Computed values

Compound	Symmetry	Case	Theory	Remark	Result	experiment
O1-NiO2	P-3m1	sheet, 2 layers	LDA+U	-	electron affinity 7.4 eV	-
CdHgSSe	P3m1	-	PBE	-	enthalpy of formation -0.4 eV per atom	-
indium scandium nitride (InSc2N3)	I4/mmm	-	LDA	-	V/N 11 Å³/atom	-
As2Ga5P2Sb (010)	Cm	8.0 Å thick layer	PBEsol	-	avg. NN distance r_NN 2.387 Å; film thickness measured between the outermost atomic centers 6.984 Å; minimum nearest-neighbour distance 2.317 Å	-
Al2Cl3Ga2P3	-	(100) surface slab, thickness t ≈ 10 Å (ordered-cell indices), Sb substitution at the outermost P sites	LDA	-	electron affinity 4.0 eV	-
rhombohedral germanium telluride	-	-	PBEsol	-	calculated minimum vertical band gap 0.476 eV	-
hP12-tungsten diboride	-	neutral boron monovacancy (V(B)) (site 2 of 3), B-rich case, periodic cell with 48 atoms	r2SCAN	doubtful	defect formation energy -0.7 eV	-
intermetallic PtNiAl3	P3m1	-	PBEsol	-	elastic constant C33 309.1 GPa; elastic constant C44 87.99 GPa; Voigt-Reuss-Hill Poisson ratio ν_VRH 0.266; polycrystalline longitudinal elastic wave velocity v_l 5.907 km s⁻¹; S-wave velocity of the polycrystalline material 3.333 km s⁻¹; Debye temperature Θ_D from the average sound velocity 450.2 K	-
ordered Cd0.5Zn0.5Cl2	C2/m	ultrathin sheet, 1-layer-thick film	PBEsol+D3(BJ)	-	enthalpy of formation -1.2 eV per atom	-
zirconium vanadium nitride (ZrV2N3)	P-3m1	(10-10) facet, 10.5 Å thick layer	PET-MAD-S 1.6 (machine-learned potential)	-	E_surf 2.1 J m⁻²	-
ordered Sn0.5Ge0.5	P-3m1	-	PBEsol	-	V/N 29 Å³/atom	-
ordered Cd0.5Zn0.5S (11-20)	R3m	4.0 Å thick layer	LDA	-	electron affinity 3.9 eV	-
BaPbF2ClI	Pm	-	HSE03	-	calculated VBM–CBM gap 4.2 eV	-
TaMoN2	P3m1	Nb substituting for Mo (site 2 of 2), 1 in 8	PBE	-	mean density of states in a window of roughly ±0.4 eV centred on E_F 0.304 states/eV per atom	-
Cd4O8SiSn	F-43m	-	PBEsol	doubtful	directionally averaged hole effective mass (harmonic mean) 1.288 m₀	-
MgZnSnO4	Imma	-	SevenNet-l3i5 (machine-learned potential)	-	V/N 12 Å³/atom	-
tantalum molybdenum selenide (TaMoSe4)	P-6m2	neutral molybdenum-on-tantalum antisite defect (Mo(Ta)), 24-atom supercell at -0.75% (0001) epitaxial strain	LDA	doubtful	mean density of states in a window of roughly ±0.4 eV centred on E_F 0.329 states/eV per atom	-
tetragonal strontium titanate (100)	I4/mcm	5.5 Å thick layer	PBEsol	-	electron affinity 2.4 eV	SrTiO3 (perovskite, Pm-3m): electron affinity = 4.1 eV (single crystal)
ordered Pt2Si0.5Ge0.5	Cmmm	-	PBEsol	-	V/N 16 Å³/atom	-
GeSiTi (100)	C2/c	10.6 Å thick layer	PBE	-	work function φ 4.2 eV	-
Al2GeO7Si	Cm	-	LDA	doubtful: it includes the strain energy of another functional's geometry	enthalpy of formation -2.9 eV per atom	-
wurtzite cadmium telluride (11-20)	-	9.2 Å thick layer	HSE03	-	calculated minimum vertical band gap 2.297 eV	CdTe (P63mc): band gap = 1.47 eV (film, UV-Vis absorption)
body-centered cubic molybdenum (110)	-	6.7 Å thick layer	PBE	-	E_surf 3.0 J m⁻²	Mo (Im-3m): mean surface energy = 1.96 J/m² (at melting point)
AsGaInP (11-20)	P3m1	8.1 Å thick layer	PBE	-	ionization potential 5.2 eV	-
Pt2S2SeTe	P3m1	ultrathin sheet, 3-layer slab	PBE+D3(BJ)	-	avg. NN distance r_NN 2.496 Å; z_max − z_min of the atomic positions 26.87 Å; average interlayer spacing 9.628 Å	-
VSe2	P-3m1	Sb substituting for Se, under +1.5% of biaxial strain in the (0001) plane, 1 in 16	PBE+D3(BJ)	-	lattice parameter a 3.342 Å; c 5.896 Å; mean dopant–neighbour distance over the 3 closest atoms 2.741 Å; relative variation of the volume per atom -0.320 %	-
BiSb3Se3Te3	Cm	neutral tellurium interstitial (Te(i)), 30-atom simulation cell, with respect to the elemental phases	r2SCAN	doubtful: it includes the strain energy of another functional's geometry	defect formation energy 2.5 eV	-
boron arsenide (BAs)	P-6m2	ultrathin sheet, 1-layer-thick film	rev-vdW-DF2	-	electron affinity 4.2 eV	-
zirconium niobium nitride (Zr3NbN4)	I4/mmm	-	r2SCAN	-	mean density of states in a window of roughly ±0.4 eV centred on E_F 0.393 states/eV per atom	-
thorium cobalt arsenide (ThCo2As2)	P4/nmm	(100) facet, 8.3 Å thick layer	LDA	-	mean density of states in a window of roughly ±0.2 eV centred on E_F 0.824 states/eV per atom; spin polarization near the Fermi level 3.02 %; largest single-site spin moment (m_max) 0.266 μB	-
lanthanum iridium phosphide (LaIrP)	I41md	(110) facet, 4.4 Å thick layer	r2SCAN	-	mean density of states in a window of roughly ±0.2 eV centred on E_F 0.567 states/eV per atom	-
ordered Ga0.5Al1.5O3	R3	substitutional tin on the aluminum site (Sn(Al)) (site 2 of 3), Sn doping level: 8.33%	PBE+D3(BJ)	-	net spin magnetic moment per cell 0.926 μB; largest single-site spin moment (m_max) 0.631 μB	-